When brucite Mg(OH)2 (P-3m1) is calculated with rVV10, Reuss's bound, as under hydrostatic pressure, the bulk modulus is 49 GPa. Experimentally, Mg(OH)2 (P-3m1) has a bulk modulus of 39.6 GPa (brucite (CdI2-type, trigonal), 300 K, synchrotron powder X-ray diffraction under pressure).

When CoBr2 (P-3m1) is calculated with MS2, the bulk modulus is 14 GPa. Measurements on it find a bulk modulus of 24.9 GPa.

When CsCl-type FeAl is calculated with optB86b-vdW, the bulk modulus is 184 GPa. As measured, it has a bulk modulus of 152 GPa (B2).

When Bi2Ge3O9 (P63/m) is calculated with r²SCANh, the bulk modulus is 50 GPa.

We ran r²SCAN0 on β-alumina (NaAl11O17) and found that its bulk modulus is 175 GPa. In experiments on it, the bulk modulus is 150 GPa (β-Al2O3).

We ran GGA-PBEsol on gamma-CuBr (F-43m) and found that its bulk modulus is 55 GPa. When CuBr (F-43m) is measured, the bulk modulus is 36.6 GPa (powder, high-pressure neutron diffraction).

We ran AM05, Reuss's bound, as under hydrostatic pressure on K2Mg(CO3)2 (R-3m) and found that its bulk modulus is 40 GPa. In the lab, it shows a bulk modulus of 57 GPa (single crystal, synchrotron single-crystal XRD in a diamond-anvil cell).

We ran BLYP on chalcopyrite CuInTe2 and found that its bulk modulus is 34 GPa. Experimentally, it has a bulk modulus of 45.4 GPa.

We ran PBE0 on beta-LiGaO2 and found that its bulk modulus is 94 GPa.

We ran r²SCAN0 on B2 TlCl and found that its bulk modulus is 28 GPa. In the lab, it shows a bulk modulus of 23.5 GPa.

When Hf2SnC MAX phase (P63/mmc) is calculated with r²SCAN+D3, the bulk modulus is 152 GPa. In experiments on Hf2SnC (P63/mmc), the bulk modulus is 169 GPa (MAX phase).

We ran PBE+U on rutile-type MnF2 and found that its bulk modulus is 79 GPa. As measured, MnF2 (P42/mnm) has a bulk modulus of 88.3 GPa (rutile, single crystal, 293 K, from measured elastic constants, ultrasonic light diffraction).

When cubic NaClO3 is calculated with HSE06+D3, the bulk modulus is 32 GPa. Experimentally, NaClO3 (P213) has a bulk modulus of 25.6 GPa (single crystal, 298 K, from single-crystal elastic constants).

When Bi2MnTe4 (R-3m) is calculated with r²SCAN+D4, Reuss's bound, as under hydrostatic pressure, the bulk modulus is 28 GPa.

We ran RPA on scheelite-type CaMoO4 (I41/a) (on the r2SCAN structure) and found that its bulk modulus is 79 GPa. Experimentally, it has a bulk modulus of 80.5 GPa (single crystal, 298 K, Reuss value from single-crystal elastic constants).

We ran r²SCAN+rVV10, under hydrostatic pressure on ilmenite (FeTiO3) and found that its bulk modulus is 208 GPa. In experiments on FeTiO3 (R-3), the bulk modulus is 170 GPa (ilmenite, refined with K' = 8).